Computed values

chromium(II,III) fluoride (Cr2F5) in No. 15, transition: Néel by r2SCAN+U+rVV10 fit to orders -> Curie-Weiss temperature from energy mapping -5 K; vs experiment: Curie-Weiss temperature -95 K (from the magnetic susceptibility)